DFT results

formula; symmetry; method; average volume per atom [Å3/atom]; observed
Zn2GeSe2S2; Fmm2; r²SCAN; 22.9; -
KNa2PO4; I-42m, no. 121; r²SCAN; 13.8; -
CsHgSb; P63/mmc, no. 194; r²SCAN; 40.7; -
PdPS; P213, no. 198; r²SCAN; 16.7; -
SrCuSb2; P4/nmm, no. 129; r²SCAN; 26.4; -
LiAlTe2; Pmc21; r2SCAN+D4; 29.7; -
KPd3Si2; P6/mmm, no. 191; r²SCAN; 18.1; -
Cu3Al; P63/mmc, no. 194; r²SCAN; 12.1; -
K2S2O7; C2, no. 5; r²SCAN; 16.6; K2S2O7 (C2/c): volume = 14.95 Å³/atom (diffraction)
Ba4N2ClF; R-3m; r2SCAN+rVV10; 24.8; -
HfZrPdH2; I4mm, no. 107; r²SCAN; 12.7; -
Ti7C; R3m, no. 160; r²SCAN; 15.8; -